Calculated properties

[PET-OMAD-S (machine-learned potential)] Hg8SeTe7 (Pmm2), under biaxial strain of +2.4% in the (001) plane: volume = 34.2 Å³ per atom
[DFT (PBEsol)] InGaP2 (P3m1): volume = 22.7 Å³ per atom
[optPBE-vdW] Sc2AlNbO7 (Cm): volume = 13.4 Å³ per atom
[HSE06 hybrid DFT] CsCl-type PbTe, P = 4.5 GPa: volume = 28.7 Å³ per atom; vs observed: PbTe (Fm-3m) at ambient pressure: volume 33.36 Å³/atom (120 K, diffraction)
[mBEEF] MgHfTe2 (P6_3/mmc): volume = 24.4 Å³ per atom
[SevenNet-0 (machine-learned potential)] Er2Pt2In (P4/mbm): volume = 21.9 Å³ per atom
[HSE06 hybrid DFT] Sc3BN4 (Imm2): volume = 12.3 Å³ per atom
[DFT (PBEsol)] Co2Pd2Fe (I4mm): volume = 12.4 Å³ per atom
[rev-vdW-DF2] ZrTi3Se12 (Cm): volume = 21.8 Å³ per atom
[r2SCAN meta-GGA] Fr3Cs2AgSbP (R3m): volume = 43.9 Å³ per atom
[r2SCAN meta-GGA] stannite Ag2ZnSiSe4, under biaxial strain of -1% in the (001) plane: volume = 23.9 Å³ per atom
[PET-OMat-S (machine-learned potential)] WTi5Al2 (P-4m2): volume = 16.4 Å³ per atom
[PET-MAD-S 1.6 (machine-learned potential)] CuInSn (F-43m), -1% strain applied along the [100] axis: volume = 21.3 Å³ per atom
[r2SCAN-L] SbAl4PAs4 (Imm2): volume = 24.2 Å³ per atom
[r2SCAN+D3(BJ)] YBrClI (P-1): volume = 30.5 Å³ per atom
[r2SCAN+SOC] Na2TcFCl5 (I4mm): volume = 22.6 Å³ per atom
[r2SCAN meta-GGA] V3Cr4 (R-3), +0.5% strain applied along the [0001] axis: volume = 12.0 Å³ per atom
[MACE-MPA-0 (machine-learned potential)] Mg2SbAs3 (Cmc2_1), P = 2 GPa: volume = 27.4 Å³ per atom
[MACE-MPA-0 (machine-learned potential)] Mn4PAs3 (Pm), +2.4% strain applied along the [001] axis: volume = 13.8 Å³ per atom
[DFT (PBEsol)] La2AsN (Fd-3m): volume = 22.8 Å³ per atom
[PET-OMat-S (machine-learned potential)] Ti3Mo2C2N3 (R3m), P = 8 GPa: volume = 9.7 Å³ per atom
[DFT (PBEsol)] Nb2MnIr2NiAl2 (P-4m2): volume = 14.0 Å³ per atom
[r2SCAN meta-GGA] Mg2CdZnS4 (P1): volume = 22.4 Å³ per atom
[HSE12s] Fe2Co3PtNi2 (Pmm2) (remark: doubtful: the cell isn't fully relaxed): volume = 13.4 Å³ per atom
[HSE06 hybrid DFT] NaBaTiBiO6 (F-43m), under biaxial strain of -0.5% in the (001) plane: volume = 13.0 Å³ per atom
[PET-OMat-S (machine-learned potential)] Fe2ZnSi (P4/mmm), +3% strain applied along the [001] axis: volume = 11.5 Å³ per atom
[r2SCAN meta-GGA] La3Li2Sn2 (Immm), +1.2% biaxial strain in the (001) plane: volume = 30.1 Å³ per atom
[HISS] Hf2Cu2AlSiAs2 (P-4m2): volume = 16.1 Å³ per atom
[HSE06 hybrid DFT] Ni2PtAl5 (Imm2): volume = 13.4 Å³ per atom
[MACE-MPA-0 (machine-learned potential)] Hf2TaGe6 (C222): volume = 17.2 Å³ per atom
[HSE06 hybrid DFT] Ta2Nb2Ni5 (Immm): volume = 13.7 Å³ per atom
[r2SCAN meta-GGA] AgAlTe2 (Amm2): volume = 31.2 Å³ per atom; vs observed: AgAlTe2 (I-42d): volume 29.31 Å³/atom (diffraction)